## titanium selenide (Ti₅Se₄) (space group I4/m)
r2SCAN results
remark: the magnetic order is undecided
largest atomic moment: 0.64 μB
magnetisation: 0.00 T
size of the spin polarisation at Fermi level: 0.00 %
lead of parallel spins over the best other order: -4 meV per magnetic atom

## Sc6Rh7Al16 (space group Fm-3m)
r2SCAN results
formation energy: -0.9 eV/atom

## CrGeTe₃ (chromium germanium tritelluride) (space group R3̄)
r2SCAN results
bulk modulus: 21 GPa
experiment: bulk modulus 48 GPa (298 K, Birch-Murnaghan fit with pressure derivative 4, high-pressure XRD)

## cadmium zinc oxide (CdZn₃O₄) (space group P3m1)
HSE06 results
calculated least direct gap: 1.75 eV
density: 5.97 g/cm³
energy above competing phases: 42 meV/atom
experiment: CdZn3O4 (alloy, P63mc): band gap 2.46 eV (film, near-band-edge luminescence)

## CdZn4O5 (space group Cmc21)
r2SCAN results
density: 5.98 g/cm³
energy above competing phases: 20 meV/atom
cohesive energy: 3.63 eV/atom

## rubidium strontium chloride (RbSrCl₃) (space group R3̄)
HSE06 results
calculated least direct gap: 6.57 eV
calculated band gap with spin-orbit coupling: 6.54 eV
density: 2.52 g/cm³
energy above competing phases: 9 meV/atom

## CdZn₄Te₄Se (space group Imm2)
DD-RSH-CAM with spin-orbit coupling results
calculated band gap: 2.2 eV

## Sr4Ti3O10 (space group I4/mmm), Na on Sr's site
the study of a defect (r2SCAN, along one configuration coordinate) results
defect's Huang-Rhys factor: 21.0
room-temperature width of the acceptor's emission band: 0.652 eV

## Bi₁₁Sc₁₂AsO₄₈ (space group C2)
r2SCANh results
formation energy: -2.1 eV/atom

## barium zinc fluoride (Ba₂Zn₃F₁₀) (space group C2/m)
r2SCAN results
volume: 14 Å³/atom

## Mg₄CdAl₃Cr₄S₁₆ (space group P2/m)
HSE06 results
volume: 19 Å³/atom

## Sc₄SbS₃ (space group P6₃/mmc), (101̄1)-oriented surface
r2SCAN results
remark: on the first side of (10−11), next to Sc
barrier to splitting adsorbed NH3 in r2SCAN: 0.52 eV
energy of NH3's fragments side by side in r2SCAN: -3.33 eV
transition-state energy for splitting NH3 in r2SCAN: -0.762 eV

## Pb₅Zr₃Ti₂O₁₅ (PZT 60/40) (space group Cm)
r2SCAN results
volume: 14 Å³/atom

## zirconium vanadium carbide (Zr₂V₂C₃) (space group C2/m), compare: mixture
LDA results
volume in LDA: 11.90 Å³ per atom
formation energy in LDA: -0.771 eV per atom

## Pd-In-Bi compound Pd₁₅InBi₄ (space group P4/mmm), Nᵢ center
r2SCAN results
binding energy of one added N atom: -2.24 eV
volume that one added N atom takes up: 10.4 Å³
change of the cell's net moment with one N atom added: 0.00 μB

## calcium cadmium phosphide (Ca₂CdP₂) (space group Cmc2₁), (150)-oriented surface
r2SCAN results
surface energy: 0.9 J/m2

## half-Heusler ZrPdSn
HSE06 results
calculated band gap: 0.7 eV

## Ta2TeS3 (space group Imm2), (010) surface
r2SCAN results
surface energy: 0.0 J/m2

## half-Heusler lithium zinc nitride
the RPA on formation and cohesion (on r2SCAN's orbitals) results
formation energy by the RPA: -0.39 eV per atom
cohesive energy by the RPA: 2.83 eV per atom
experiment: formation enthalpy -137 kJ/mol (powder, high-temperature oxide melt drop solution calorimetry)

## Th-Cd compound ThCd₃ (space group P6₃/mmc), (213̄0)-oriented surface
r2SCAN results
surface energy: 1.0 J/m2

## CdGaSbSe (space group Pca2₁)
r2SCAN+rVV10 results
formation energy: -0.4 eV/atom

## europium indium oxide (Eu₃InO) (space group Pm3̄m), (100)-oriented surface, sites: 1
RPA, on RPBE's structures results
adsorption energy of N in the RPA: -1.30 eV

## cobalt palladium silicide (CoPd₇Si₈) (space group P1̄)
r2SCAN results
bulk modulus: 168 GPa

## RbVO₃ (rubidium metavanadate) (space group Pbcm)
r2SCAN results
volume: 17 Å³/atom
experiment: volume 17.18 Å³/atom (diffraction)

## Nb-Sn compound NbSn (space group Pnma)
r2SCAN results
net magnetic moment: 0.0 μB/atom

## yttrium nickel zinc germanide (Y₃NiZn₃Ge₂) (space group P6̄2m)
r2SCAN results
bulk modulus: 89 GPa

## Fe-Ni compound Fe₅Ni₇ (space group P4/mmm)
r2SCAN+rVV10 results
volume: 11 Å³/atom

## SnSe₂ (stannic selenide) (space group I4/mcm), (211)-oriented surface
r2SCAN+rVV10 results
surface energy: 0.3 J/m2

## LiGeSbTe3 (space group P3m1)
r2SCAN+rVV10 results
formation energy: -0.3 eV/atom

## vanadium iron germanide (VFe₆Ge) (space group P4/mmm)
r2SCAN results
net magnetic moment: 0.0 μB/atom

## Mn2Ni5Ge (space group P4/mmm)
r2SCAN results
density: 8.48 g/cm³
energy above competing phases: 23 meV/atom
cohesive energy: 4.45 eV/atom
states at Fermi level: 0.48 per eV per atom

## InSb₂Se₃ (space group C2/m), neutral V_Sb center
r2SCAN+rVV10 results
change of the net moment by a vacancy: 0.00 μB